Calculations on Ni₅O₆ in C2/m with r²SCAN+U yield a volume of 9.6 Å³/atom.
Calculations on Cu₂S₂Se₂SiZn in P1 with r²SCAN, without spin-orbit coupling, over all directions yield an electron effective mass of 0.20 m_e.
With r2SCAN meta-GGA, we obtain for wolframite InNbO₄ a volume of 12.1 Å³/atom. Experiment gives it a volume of 11.96 Å³/atom (diffraction).
With r2SCAN meta-GGA, we obtain for 2H-AlCuO₂ a density of 5.15 g/cm³, an energy above competing phases of -28 meV/atom and a cohesive energy of 5.58 eV/atom. In experiments on AlCuO2 (delafossite, R-3m), the density is 5.06 g/cm³.
With r2SCAN meta-GGA, we obtain for an Ag₃B₅O₉(0 1 0) slab in P2₁2₁2₁ a surface energy of 0.55 J/m2.
With r2SCAN meta-GGA, we obtain for AsBaIn in Pnma a magnetic moment of 0.00 μB/atom.
Calculations on MgB2O4 in P21/c (ion: O, by: vacancy, directions: 1) with r²SCAN (on a learned potential's structures, which DFT didn't relax again where its forces were small, with any size correction from that potential's own relaxations) yield a migration barrier for O by vacancies along the easiest path of 1.02 eV.
Calculations on a BiInTe(1 0 1) slab in Pnma with r2SCAN meta-GGA yield a surface energy of 0.38 J/m2.